AM05 predicts that Cu substituting for Ni in half-Heusler NiMnSb [F-43m] (12.5% Cu) has an average DOS within approximately ±0.4 eV of the Fermi level of 0.314 states/eV per atom, a total spin magnetic moment of the cell of 33.03 Bohr magnetons and a maximum spin magnetic moment on a single atom of 3.703 Bohr magnetons. GGA-PBEsol gives tetragonal CaAg2GeO4 [I-42m] an a-axis length of 4.945 Å and a lattice parameter c of 9.836 Å. GGA-PBE predicts that Vac_As⁰ in tetragonal ordered LiFeP0.5As0.5 [P4mm] (24-site supercell, all Δμ = 0 relative to the elemental phases) (remark: doubtful: it includes the strain energy of another functional's geometry) has an E_f of 2.81 eV. PET-OMat-S (machine-learned potential) predicts that a neutral Al-on-Sb antisite (site 8 of 8) in In3Al5Sb8 [Pm] (32-atom cell, from the pure elements) has an E_f of 1.52 eV. r2SCAN+rVV10 gives a (0001) slab of Ti3In (approximately 7 Å thick) an average DOS within approximately ±0.2 eV of the Fermi level of 2.042 states/eV per atom. GGA-PBE gives the (0001) surface of geikielite (magnesium titanate) (slab thickness = 9.2 Å) an electron affinity of 2.24 eV. HSE gives the (11-20) surface of hexagonal CsVBr3 [P6_3/mmc] (slab thickness = 14.9 Å) (remark: not the ground state) a maximum spin magnetic moment on a single atom of 2.549 Bohr magnetons. r2SCAN+D3(BJ) predicts that a sheet of GaTeCl [Pnnm] (2 layers) has an E_vac − E_VBM of 6.81 eV. GGA-PBEsol predicts that the (11-20) surface of trigonal AlBN2 [P3m1] (slab thickness = 7.1 Å) has an E_vac − E_VBM of 5.00 eV. HSEsol gives rhombohedral ordered Mg0.5Zn0.5O [R-3m] a calculated lowest direct band-gap energy E_dir of 4.005 eV. When Mg0.5Zn0.5O (alloy, P63mc) is measured, the band gap is 4.5 eV (film). GGA-PBEsol gives the (110) surface of ZrTiO4 [Pmc21] (10.7 Å film) a ⟨dNN⟩ of 1.876 Å, a film thickness (nucleus to nucleus) of 9.335 Å and a shortest interatomic distance of 1.788 Å. HSE gives the (110) surface of NaCl-type calcium selenide (slab thickness = 4.2 Å) a calculated lowest direct band-gap energy E_dir of 3.322 eV. In experiments on bulk CaSe (Fm-3m), the smallest direct gap is 4.9 eV. r²SCAN predicts that Pd_Pt (next to 2 Au and 10 Pt) in cubic Pt7Au [Fm-3m] (Pd doping level: 3.57%) has an average DOS within approximately ±0.4 eV of the Fermi level of 1.225 states/eV per atom. PBE+D3(BJ) gives Bi_Sn in trigonal TiSnS3Se [P3m1] (on 1 of 4 sublattice sites) an energy of substitution of 1.33 eV. GGA-PBEsol gives cubic LiCdPtSn [F-43m] a formation energy per atom of -0.50 eV atom⁻¹. LDA gives a (001) slab of Ti2Ag (approximately 12 Å thick) a work function φ of 4.27 eV. GGA-PBEsol predicts that the (010) surface of monoclinic ordered In0.25Ga0.75As [Cm] (slab thickness = 10.4 Å) (remark: doubtful: it includes the strain energy of another functional's geometry) has a surface energy per unit area of 0.56 J/m2. GGA-PBE predicts that the (001) surface of orthorhombic strontium iodide (SrI2) [Pnma] (slab thickness = 8.5 Å) has an electron affinity of 4.04 eV. r²SCAN gives the (001) surface of silicon (Si) (5.4 Å thick hydrogen-passivated film) an electron affinity of 3.31 eV. PW91 gives the (100) surface of tetragonal Ga2AlPAs2 [I-4m2] (slab thickness = 4.0 Å) an E_vac − E_VBM of 5.46 eV. WC gives the (110) surface of B2 NiAl [Pm-3m] (16.4 Å film) a calculated band gap of 0.00 eV. In the lab, bulk NiAl (CsCl structure, Pm-3m) shows a band gap of 0 eV (metallic, no gap). r²SCAN gives Al_Ga⁰ in trigonal ordered Ga0.5Al0.5B2N3 [P3m1] (48-atom supercell) a calculated maximum bandgap in the neighbourhood of the Fermi energy of 3.887 eV and a calculated HOMO-LUMO energy gap ΔEHL of 3.887 eV. PW91 gives Mg_Si⁰ in tetragonal ordered MgSn0.5Si0.5N2 [I-4] (32-site supercell, all Δμ = 0 relative to the elemental phases) (remark: doubtful: it includes the strain energy of another functional's geometry) an E_f of 6.04 eV. GGA-PBEsol gives the (0001) surface of corundum-type indium oxide (slab thickness = 9.7 Å) a calculated band gap of 1.45 eV. Measurements on bulk In2O3 (rhombohedral (corundum-type), from the matched diffraction card and hexagonal indexing, R-3c) find an optical gap of 3.08 eV (powder, UV-visible absorption). GGA-PBE predicts that the (111) surface of fluorite-type cobalt disilicide [Fm-3m] (slab thickness = 9.3 Å) has a ⟨dNN⟩ of 2.308 Å, a film thickness (nucleus to nucleus) of 7.666 Å and a shortest interatomic distance of 2.292 Å. GGA-PBE predicts that the (001) surface of SnF2 [P41212] (6.4 Å film) has a ⟨dNN⟩ of 2.169 Å, a film thickness (nucleus to nucleus) of 3.922 Å and a shortest interatomic distance of 2.110 Å. r²SCAN gives Pb_Na in cubic dipotassium sodium hexafluoroaluminate (K2NaAlF6) [Fm-3m] (on 1 of 4 sublattice sites) an a-axis length of 8.323 Å, a ⟨d⟩ from the doped site to its 6 NNs of 2.417 Å and a relative variation of the volume per atom of 9.682 %. LDA predicts that the (001) surface of cubic manganese disulfide (MnS2) [Pa-3] (slab thickness = 11.0 Å) has a total magnetic moment per atom of 0.66 μB/atom. GGA-PBEsol predicts that Ge substituting for Si (next to 4 Si and 4 Zr) in ZrSi2 [Cmcm] (5% Ge) has an average DOS within approximately ±0.4 eV of the Fermi level of 0.256 states/eV per atom. PBEsol+D3(BJ) predicts that rhombohedral ordered In0.4Ga0.2Al0.4As [R3m] (remark: doubtful: it includes the strain energy of another functional's geometry) has a formation energy per atom of -0.25 eV atom⁻¹. PBE0@PBE gives the (110) surface of CsCl-type cesium iodide (slab thickness = 19.1 Å) a calculated band gap of 5.20 eV. When bulk CsI (Pm-3m) is measured, the band gap is 6.2 eV. GGA-PBEsol predicts that the (001) surface of monoclinic ordered CoGe0.5Si0.5 [P2_1] (slab thickness = 9.0 Å) has a work function φ of 4.63 eV.